First-principles data

Q: What does r2SCAN meta-GGA give for the (110) surface of Ge2SnTe4 (#12) (15.5 Å film)?
A: The surface energy σ is 0.17 J/m2.

Task: estimate the HSE06 hybrid DFT result for the (010) surface of MgBeSe2 (#8) (7.7 Å film).
Answer: computed band gap Eg 3.92 eV

Q: What does r2SCAN meta-GGA give for Co substituting for Pt (site 2 of 2) in FePt3 (P4/mmm) (1 in 24)?
A: The a-axis lattice constant is 3.895 angstrom, the lattice constant c is 3.835 angstrom, the average distance from the impurity site to the 12 nearest atoms is 2.701 angstrom and the relative change in volume per atom is -0.730 %.

Q: What does DFT-LDA give for the (010) surface of Mg3Se2Te (Cc) (6.5 Å film)?
A: The ionization potential is 5.77 eV.

Q: What does r2SCAN meta-GGA give for In on the Ga site (In_{Ga}) in LaPdGa (#157) (1 in 9)?
A: The energy of substitution is 0.07 eV.

Task: estimate the OFR2 result for HgSnS (#156) (remark: doubtful: the gap is so narrow that the bands may be inverted).
Answer: electron effective mass 0.25 m₀

Task: estimate the SevenNet-l3i5 (machine-learned potential) result for O on the N site (O_{N}) in Sr4CaB3N6 (#229) (1 in 12).
Answer: energy of substitution -1.60 eV

Task: estimate the DFT (PBEsol) result for the (010) surface of NbV2W3Mo6 (#65) (14.0 Å film).
Answer: work function Φ 4.22 eV

Task: estimate the PET-OMAD-S (machine-learned potential) result for RbMgSb (#129).
Answer: elastic stiffness coefficient c44 9.80 GPa, Poisson's ratio (Hill) 0.246, longitudinal sound speed in the polycrystalline material 3.146 km s⁻¹, isotropic aggregate VS 1.826 km s⁻¹ and ΘD (elastic) 188.0 K

Experiment gives BaNiO3 (P63/mmc) a volume of 13.20 Å³/atom (diffraction).
Task: estimate the MACE-MPA-0+D3(BJ) (machine-learned potential) result for 2H-barium nickelate.
Answer: volume 13.3 Å³ per atom

Task: estimate the DFT (PBEsol) result for the (100) surface of V2AgO6 (P-1) (6.9 Å film).
Answer: ⟨dNN⟩ 1.730 angstrom, film thickness measured between the outermost atomic centers 5.570 angstrom and min. internuclear distance 1.657 angstrom

Q: What does HSE06 hybrid DFT give for Si on the Al site (Si_{Al}) in Y3RhIn2Al3 (#157) (1 in 9)?
A: The density of states within about 0.4 eV of the Fermi energy is 0.274 states/eV per atom.

Task: estimate the r2SCAN meta-GGA result for the (110) surface of RbTlS (#12) (8.4 Å film).
Answer: electron affinity (EA) 2.12 eV

Task: estimate the r2SCAN meta-GGA result for the neutral Au vacancy (V_{Au}) (next to 8 Ag and 4 Sn) in Au3Ag4Sn2 (#12) (36-atom cell, from the pure elements).
Answer: E_form 0.53 eV

Task: estimate the GAM result for Al on the Co site (Al_{Co}) in CaCoGa4 (#11) (1 in 4).
Answer: density of states within about 0.4 eV of the Fermi energy 0.416 states/eV per atom

Q: What does HSE06 hybrid DFT give for a neutral H interstitial defect (H_{i}) in Ga6PAs2Sb3 (#156) (36-atom cell)?
A: The computed energy gap between occupied and unoccupied states is 0.000 eV.

Q: What does DFT-LDA give for NaLiZnTe2 (#156)?
A: The hole effective mass mh* harmonically averaged over directions is 0.325 m₀.

Q: What does LAK give for the neutral Se vacancy (V_{Se}) (site 4 of 6) in BiSb5Se6Te3 (#1) (30-atom cell, from the pure elements) (remark: doubtful: it includes the strain energy of another functional's geometry)?
A: The E_form is 1.13 eV.

Task: estimate the r2SCAN meta-GGA result for the neutral Sc vacancy (V_{Sc}) in MgSc2Au4Al (#166) (32-atom cell, from the pure elements).
Answer: E_form 2.68 eV

Q: What does DFT (PBEsol) give for CaAg4P2 (P42/mnm)?
A: The volume is 18.0 Å³ per atom.

Q: What does HISS give for a neutral H interstitial defect (H_{i}) in HfZrCTe (#186) (32-atom cell)?
A: The density of states within about 0.4 eV of the Fermi energy is 0.215 states/eV per atom.

Task: estimate the DFT (PBEsol) result for the neutral F vacancy (V_{F}) in Rb2SiH5F (#107) (36-atom cell).
Answer: cell spin magnetic moment 1 Bohr magnetons and largest local magnetic moment (spin contribution) 0.100 Bohr magnetons

Q: What does mBEEF give for MgVI4 (#166)?
A: The largest local magnetic moment (spin contribution) is 2.720 Bohr magnetons.

Q: What does HSE06 hybrid DFT give for Pb on the Si site (Pb_{Si}) in tetragonal yttrium disilicide (1 in 20)?
A: The density of states within about 0.4 eV of the Fermi energy is 0.322 states/eV per atom.